Formula, Symmetry, Functional, Result, lab value
cobalt triphosphide, "Im-3, no. 204", revPBE, lattice constant a 7.757 Å, a = 7.707 Å
wurtzite indium nitride, -, revPBE+D3, formation energy 0.07 eV per atom, formation enthalpy = -4.8 kcal/mol (298 K)